Calculated properties

FeNbO4 (space group Cmmm)
functional: r2SCAN
remark: not the ground state
cell volume per atom: 11.1 Å3/atom
experiment: FeNbO4 (P2/c): volume 10.82 Å³/atom (diffraction)

Ru2RhAl3 (space group Cmmm)
functional: HISS
cell volume per atom: 13.0 Å3/atom

W2Ag (space group Fmmm)
functional: EAM (force field)
cell volume per atom: 16.8 Å3/atom

TiHfSSe3 (space group P3m1)
functional: rVV10
cell volume per atom: 23.5 Å3/atom

ordered Hg0.25Zn0.75S0.5Se0.5 (space group Pm), +2% uniaxial strain along [100]
functional: MACE-MPA-0 (machine-learned potential)
cell volume per atom: 23.8 Å3/atom

SrIrRhB2 (space group I-4m2)
functional: PBEsol
cell volume per atom: 15.8 Å3/atom

ScAgSe2 (space group C2/m)
functional: PBEsol
remark: doubtful: it relaxed to a cell whose proportions differ from the given one's by over 8%
cell volume per atom: 20.7 Å3/atom

Hf2MoTl (space group Cmmm)
functional: HSE06
cell volume per atom: 20.3 Å3/atom